Compound  Symmetry  Method  Remark  V/N [Å³/atom]  observed
trigonal ordered Ga0.25Al0.75N  P3m1, trigonal  PET-MAD-S 1.6+D3(BJ) (machine-learned potential)  -  11  -
InAlPAs  R3m  GFN1-xTB (tight binding)  -  24  -
monoclinic TiNaKO3  C2/c, monoclinic  SevenNet-0 (machine-learned potential)  -  15  -
rhombohedral SbAsI6  R3, rhombohedral  MACE-MPA-0+D3(BJ) (machine-learned potential)  -  38  -
orthorhombic ordered AlP0.25Sb0.75  Amm2, orthorhombic  PBEsol  doubtful  27  -
monoclinic ordered Ge0.5Si0.5O2  P21, monoclinic  PBE  -  15  -
rutile IrO2  -  MACE-MPA-0 (machine-learned potential)  -  11  volume 10.68 Å³/atom (diffraction)
rhombohedral Sc2LuYO6  R3, rhombohedral  SevenNet-0 (machine-learned potential)  -  14  -
D03 GaFe3  Fm-3m, cubic  PBEsol  -  12  GaFe3 (Pm-3m): volume 12.67 Å³/atom (diffraction)
tetragonal In3SbP2  I-4m2, tetragonal  PBE  -  30  -
ZnTe  P6422  bond-order (force field)  doubtful: it relaxed to a cell whose proportions differ from the given one's by over 8%  25  ZnTe (F-43m): volume 28.22 Å³/atom (diffraction)
rhombohedral ordered Mg0.5Zn0.5SnO3  R3, rhombohedral  SevenNet-l3i5 (machine-learned potential)  -  12  -